Computed values

At the r2SCAN level, CuAgF4 [P21/c, no. 14] shows a density of 5.59 g/cm3, an energy above the lowest-energy combination of other phases of 5 meV atom⁻¹ and a cohesion energy of 3.30 eV atom⁻¹.
Experimentally, ScIr3B (Pm-3m) has a volume of 12.79 Å³/atom (diffraction). According to r2SCAN, ScIr3B [Pm-3m] has an atomic volume of 14.0 Å^3/atom.
According to r2SCAN, Fe2SiN3 [Cmc21, no. 36] has a maximum local moment m_max of 3.25 Bohr magnetons, a magnetization of 0.00 T, a spin polarization ratio at the Fermi energy (absolute value) of 0.0 % and a ferromagnetic stabilization energy relative to the lowest competing magnetic order of -270 meV per magnetic atom.
According to r2SCAN, ScMgRuCu [F-43m] has a magnetic moment per atom of 0.00 Bohr magnetons per atom.
According to r2SCAN, AlPtSi [F-43m, no. 216] has an incompressibility of 165 GPa.
According to r2SCANh, CsRbAgF6 [I-4m2] has an E_form of -1.99 eV atom⁻¹.
According to r2SCAN+rVV10, Ni10Na3O20 [P-1, no. 2] has an incompressibility of 69 GPa.
At the r2SCAN+D3 level, MgBa2TeO6 [Fm-3m, no. 225] shows an atomic volume of 13.3 Å^3/atom.
Measurements on CoCO3 (R-3c) find a volume of 9.39 Å³/atom (diffraction). According to r2SCAN, spherocobaltite (cobaltous carbonate) has an atomic volume of 9.3 Å^3/atom.
At the r2SCAN level, TiLi3Cl6 [P2/m, no. 10] shows a density of 2.32 g/cm3, an energy above the lowest-energy combination of other phases of 34 meV atom⁻¹ and a cohesion energy of 3.70 eV atom⁻¹.
At the r2SCAN level, CoZnGa3 [R-3m] shows an E_form of -0.07 eV atom⁻¹.
Experiment gives K2PtBr6 (Fm-3m) a formation enthalpy of -1033.4 kJ/mol (single crystal, 298 K). According to r2SCAN+D3, K2PtBr6 [P21/c] has an E_form of -1.16 eV atom⁻¹.
According to r2SCAN, Ca3Zn4Si2 [Imm2] has a magnetic moment per atom of 0.00 Bohr magnetons per atom.
At the r2SCAN level, Ni3BH2 [Cmcm, no. 63] shows a magnetic moment per atom of 0.00 Bohr magnetons per atom.
According to r2SCAN+rVV10, SrLaLuO4 [Pmc21] has a density of 7.22 g/cm3, an energy above the lowest-energy combination of other phases of 24 meV atom⁻¹ and a cohesion energy of 6.76 eV atom⁻¹.
At the r2SCAN level, Re2Lu [Fd-3m, no. 227] shows a shear modulus μ of 66 GPa and a Young's modulus of elasticity of 180 GPa.
At the r2SCAN level, Th2ZrPt3Sn3 [Cm] shows an E_form of -1.14 eV atom⁻¹.
At the r2SCAN level, FeHfGe [Pnma, no. 62] shows an E_form of -0.56 eV atom⁻¹.
According to r2SCAN+rVV10, TaVO4H [P21, no. 4] has an E_form of -2.49 eV atom⁻¹.
According to r2SCAN, Sr3Ni [Pnma] has a density of 3.16 g/cm3, a cohesion energy of 2.51 eV atom⁻¹ and a density of states at the Fermi energy of 0.65 per eV per atom.
According to DD-r2SCANH with spin-orbit coupling, LiBr3 [C2/m, no. 12] has a theoretical electronic band gap of 2.78 eV.
At the HSE06 level, CdNa2Se2 [I-42d, no. 122] shows a theoretical electronic band gap of 2.18 eV.
At the HSE06 level, vacancy-ordered double perovskite cesium hexabromostannate(IV) shows a theoretical lowest direct bandgap of 2.17 eV.
According to r2SCAN+U, PdMnO3 [Fddd, no. 70] has a magnetic moment per atom of 0.00 Bohr magnetons per atom.